Computed values

Task: estimate the DFT-LDA result for Li4HF3 (Pm-3m) (uniaxial [111] strain of -0.75%).
Answer: calculated bandgap 6.9 eV

Q: What does SCAN+rVV10 give for CrMnTiO6 (P312) (remark: not the ground state)?
A: The calculated bandgap is 0.0 eV.

Task: estimate the WC result for C4H7I2NTe2 (Cc).
Answer: calculated bandgap 1.6 eV

Q: What does HSE give for Ga2In2YN5 (Immm)?
A: The calculated bandgap is 1.6 eV.

Q: What does revTPSS give for AuNi5 (P4/mmm)?
A: The calculated bandgap is 0.0 eV.

Q: What does optB88-vdW give for NbZrHf2S8 (P3m1) (+1.6% [1-100] uniaxial strain, lateral dimensions fixed)?
A: The calculated bandgap is 0.0 eV.

Q: What does MN12-L give for RuNb8 (I4/mmm)?
A: The calculated bandgap is 0.0 eV.

Q: What does HSE give for ilmenite-type magnesium metagermanate (R-3)?
A: The calculated bandgap is 6.0 eV.
As measured, MgGeO3 (Pbca) has an optical gap of 5.68 eV (polycrystal, 295 K, diffuse reflectance).